Computed values

PtPb2 (Fm-3m); PBEsol; volume 25 Å³/atom
HfVSnS6 (R3); HSE06+D3(BJ); volume 20 Å³/atom
NiCuIn4 (P4/mmm); r2SCAN; volume 20 Å³/atom
Ti2Ge (P-62m); r2SCAN+SOC; volume 16 Å³/atom
Ti3AlN4 (Pm-3m); PBEsol; volume 9 Å³/atom
KNa2H2F (Amm2); PBEsol; volume 16 Å³/atom
MgSiN2 (magnesium silicon nitride) (I-42d), under 15 GPa pressure; mBEEF; volume 10 Å³/atom
B4P2AsSb (Amm2), under 10 GPa pressure; PBEsol; volume 13 Å³/atom
Cu2CdSiSe4 (Pmn21); PET-OMat-S (machine-learned potential); volume 23 Å³/atom
NiSi2 (Fm-3m), +1% uniaxial strain along [110]; HSE06; volume 13 Å³/atom; vs measured: unstrained NiSi2 (Fm-3m): volume = 13.17 Å³/atom (diffraction)
WRu2Ni (I4/mmm); PET-OMat-S (machine-learned potential); volume 14 Å³/atom
TaPSe (Immm); PBEsol (remark: doubtful: it relaxed to a cell whose proportions differ from the given one's by over 8%); volume 17 Å³/atom